DFT results

## Mn₆GeSn (Pm3̄, No. 200)
DFT-PBEsol results
magnetic moment per atom: 0.78 Bohr magnetons per atom

## TiVZn₆ (P6̄m2, No. 187), neutral vacant zinc site (Va_Zn) (site 2 of 2), calculated in a cell of 24 atoms
PBEsol+DMFT results
largest lasting magnetic moment of any d shell in the paramagnetic regime: 2.485 μ_B
maximum short-time (τ = 0) d-shell moment: 3.060 μ_B

## ScPt₂Zn (P4/mmm, No. 123), (110) facet, 9.3 Å thick layer
hybrid DFT (HSE06) results
DOS within ~0.2 eV of E_F: 0.243 states/eV per atom

## FeCo₅ (P3̄m1, No. 164)
DFT (r2SCAN) results
magnetic moment per atom: 2.03 Bohr magnetons per atom

## Zr₇C₂N₅ (P1̄, No. 2), sulfur incorporated on the nitrogen sublattice (S_N) (site 1 of 3), substituted fraction x = 1/10
DFT-PBEsol results
DOS within ~0.4 eV of E_F: 0.302 states/eV per atom

## LaTi₂Ir₂ (I4/mmm, No. 139), neutral vacant lanthanum site (Va_La), calculated in a cell of 25 atoms
DFT (r2SCAN) results
average nearest-neighbor outward relaxation at the defect site: -0.004 Å
maximum host-atom displacement: 0.084 Å

## Pb2SeTe (P2/m), (110) surface, 11.5 Å film
hybrid DFT (HSE06) results
computed lowest direct band-gap energy E_dir: 1.090 eV
measured: bulk PbSe0.5Te0.5 (alloy, Fm-3m): band gap = 0.3 eV (300 K, optical gap)

## Sr₂Ni₄Mg₅Zn (Cmmm, No. 65)
BLYP results
average volume per atom: 20.9 Å^3/atom

## Ti₄CuAl₅ (P3m1, No. 156), cadmium incorporated on the aluminum sublattice (Cd_Al) (site 4 of 5), substituted fraction x = 1/20
r2SCAN+D3(BJ)-ATM results
substitution energy E_sub: 0.97 eV

## B2 cobalt monosilicide, manganese incorporated on the silicon sublattice (Mn_Si), substituted fraction x = 1/16
DFT-PBEsol results
substitution energy E_sub: 0.00 eV

## HfFeNi₄ (R3m, No. 160)
DFT (r2SCAN) results
ΔE_f: -0.27 eV/atom

## K₂Ag₂GeS₄ (Fddd, No. 70), (001) facet, 15.5 Å thick layer
DFT-PBEsol results
ionization energy: 4.90 eV

## Ca₂ZrSnP₃N (Pm, No. 6)
DFT (r2SCAN) results
mean N–neighbor distance (6 nearest neighbors): 2.655 Å
mean P–neighbor distance (6 nearest neighbors): 2.783 Å

## WInO4 (Cmmm), neutral In-on-W antisite, 24-atom cell
v2-sregTM results
remark: doubtful: the average over energy may be far from the value at the Fermi level itself, and can even change the other way
DOS within ~0.4 eV of E_F: 0.175 states/eV per atom

## BaCuBiAs (P4/nmm, No. 129), (100) facet, 10.9 Å thick layer
hybrid DFT (HSE06) results
remark: doubtful: it includes the strain energy of another functional's geometry
γ_surf: 0.57 J/m²

## Y₆BiSe₅ (C2/m, No. 12), (010) facet, 6.1 Å thick layer
BEEF-vdW results
DOS within ~0.2 eV of E_F: 0.722 states/eV per atom